## lanthanum iron phosphide (LaFe$_2$P$_2$) (I4/mmm), (101) slab, 3.6 Å film
GGA-PBE results
remark: doubtful
theoretical bandgap: 0.00 eV
experiment: bulk LaFe2P2 (I4/mmm): band gap = 0 eV (a metal, no gap)

## AgBrCl$_3$Li$_3$ (I4mm), (100) slab, 5.2 Å film
HSE06@PBE results
theoretical bandgap: 4.74 eV

## Fe$_2$Pd$_3$Pt$_3$ intermetallic (Fmm2)
GGA-PBE results
theoretical bandgap: 0.00 eV

## lithium bismuth titanium oxide (LiBiTi$_2$O$_6$) (R3)
LAK results
theoretical bandgap: 3.22 eV

## wurtzite-derived GeMgN$_2$, (100) slab, 11.0 Å film
DFT-LDA results
theoretical bandgap: 1.38 eV
experiment: GeMgN2 (Pna21): band gap = 4.28 eV (film, optical transmittance)

## NiAs-type PtSn (P63/mmc), (10-10) surface, 14.3 Å film
GGA-PBE results
theoretical bandgap: 0.00 eV
experiment: bulk PtSn (B8_1, P63/mmc): band gap = 0 eV (a metal, no gap)

## tin sulfide (SnS) (Pnma), (010) slab, 6.0 Å film
HSE results
theoretical bandgap: 1.08 eV
experiment: bulk SnS (Pnma): band gap = 1.08 eV (300 K, optical absorption)

## O8 Si1 Sn1 Ti1 Zr1 (P$\bar{1}$)
revPBE results
theoretical bandgap: 1.70 eV

## GeSb$_2$Se$_4$ (R3m)
HSE03 results
theoretical bandgap: 0.30 eV

## AlN (F-43m), (110) surface, 13.8 Å film
HSE06@PBE results
theoretical bandgap: 4.07 eV
experiment: bulk AlN (zinc blende, F-43m): band gap = 5.34 eV (indirect)

## 6H-ZnS (P63mc)
DFT-LDA results
theoretical bandgap: 1.81 eV
experiment: band gap = 3.84 eV (6H)

## PdNi$_4$ intermetallic (R$\bar{3}$m)
r²SCAN results
theoretical bandgap: 0.00 eV

## chalcopyrite CuInTe$_2$
DFT-LDA results
theoretical bandgap: 0.00 eV
experiment: band gap = 0.96 eV

## ordered Zr$_{0.5}$Ti$_{0.5}$O$_2$ (P2$_1$/m), (010) slab, 5.8 Å film
GGA-PBEsol results
theoretical bandgap: 4.03 eV
experiment: bulk Zr0.5Ti0.5O2 (alloy, Pbcn): band gap = 3.65 eV (diffuse reflectance at room temperature)

## α-cristobalite GaO$_4$P, (110) slab, 5.0 Å film
HSE06@PBE results
theoretical bandgap: 6.39 eV
experiment: bulk GaO4P (P3121): band gap = 7.1 eV

## 1T-Se$_2$Sn (P$\bar{3}$m1)
HSEsol results
theoretical bandgap: 0.93 eV
experiment: band gap = 0.97 eV (trigonal, indirect)